First-principles data

Within r2SCAN+rVV10, InS2Tl [I-42d] is found to have a mean atomic volume of 27.4 Å³/atom. Experiment gives InS2Tl (P63/mmc) a volume of 23.63 Å³/atom (diffraction).
Cu5Sn2V [Pm] was studied in DFT-HSE06 (remark: the magnetic order is undecided), where its maximum magnetic moment on an individual atom equals 2.58 μB, its spontaneous magnetization equals 0.00 T and its energy gain of the FM state over the most stable alternative spin configuration equals -118 meV per magnetic atom.
ZnIn14TcO24 [P-1] was studied in DFT-r2SCAN, where its ρ equals 6.95 g/cc, its energy relative to the most stable decomposition products equals 19 meV per atom and its cohesion energy equals 4.54 eV atom⁻¹.
KInTe2 [R-3m] was studied in r2SCAN+rVV10, where its mean atomic volume equals 33.4 Å³/atom. When KInTe2 (I4/mcm) is measured, the volume is 33.53 Å³/atom (diffraction).